Formula	Space group	Case	Method	Result	experimental value
In₂GeSiO₇	Cm	-	DFT-PBE	theoretical largest energy gap near the Fermi level 2.240 eV; theoretical HOMO-LUMO energy gap ΔE_HL 2.240 eV	-
Mg₄AlNbO₈	I4̄	neutral point defect Vac_Mg, cell size N_atoms = 28	HSE06@PBE	theoretical largest energy gap near the Fermi level 3.178 eV; theoretical HOMO-LUMO energy gap ΔE_HL 2.117 eV; total magnetic moment per cell 2 μB; maximum atom-resolved spin moment 0.424 μB	-
Ge₃Si	R3̄m	-	DFT-r2SCAN	theoretical largest energy gap near the Fermi level 0.539 eV; theoretical HOMO-LUMO energy gap ΔE_HL 0.539 eV	-
GeSi₂N₄	P2₁/m	neutral point defect Vac_Si (site 1 of 2), cell size N_atoms = 28	PBE+D3	theoretical largest energy gap near the Fermi level 2.831 eV; theoretical HOMO-LUMO energy gap ΔE_HL 0.000 eV	-
CaCrF4	I4/mcm	-	DFT-HSE06	theoretical largest energy gap near the Fermi level 4.494 eV; theoretical HOMO-LUMO energy gap ΔE_HL 4.494 eV; maximum atom-resolved spin moment 3.726 μB	-
Ga₄P₂SbAs	I4̄	neutral point defect Vac_As, cell size N_atoms = 40	DFT (LDA)	theoretical largest energy gap near the Fermi level 0.431 eV; theoretical HOMO-LUMO energy gap ΔE_HL 0.000 eV	-
alpha-CsCl	Pm-3m	-	DFT-r2SCAN	theoretical largest energy gap near the Fermi level 5.678 eV; theoretical HOMO-LUMO energy gap ΔE_HL 5.678 eV	band gap = 8.3 eV
SnGeHf2O6	-	Nb substituting for Hf in a sheet, 1 in 6	optB88-vdW	theoretical largest energy gap near the Fermi level 2.454 eV; theoretical HOMO-LUMO energy gap ΔE_HL 0.000 eV	-
Sn2GeSiO8	Cmm2	In substituting for Sn (site 2 of 2), 1 in 8	DFT-r2SCAN	theoretical largest energy gap near the Fermi level 2.385 eV; theoretical HOMO-LUMO energy gap ΔE_HL 0.000 eV	-
B2 KI	-	-	HSE06@PBE	theoretical largest energy gap near the Fermi level 4.336 eV; theoretical HOMO-LUMO energy gap ΔE_HL 4.336 eV	KI (phase not stated): band gap = 6.31 eV (10 K)
MgZnGe₂O₆	R3	-	DFT (LDA)	theoretical largest energy gap near the Fermi level 2.966 eV; theoretical HOMO-LUMO energy gap ΔE_HL 2.966 eV	-
α-Si₃N₄	-	point defect O_N (site 4 of 4), 1-in-16 replacement	DFT-PBE	theoretical largest energy gap near the Fermi level 4.516 eV; theoretical HOMO-LUMO energy gap ΔE_HL 0.000 eV	undoped Si3N4 (P31c): optical gap = 5.6 eV (powder, diffuse reflectance edge)